DFT results

* ZrSiS in P4/nmm, wavelength: 633, thickness: 10: r²SCAN+rVV10, from the optical spectrum plasma energy of the free electrons 2.64 eV [experimental value: plasma energy = 3.17 eV (in the basal plane, 295 K, polarised reflectivity)]
* ZrMoN in P4/nmm, wavelength: 633, thickness: 10: r²SCAN, from the optical spectrum plasma energy of the free electrons 5.03 eV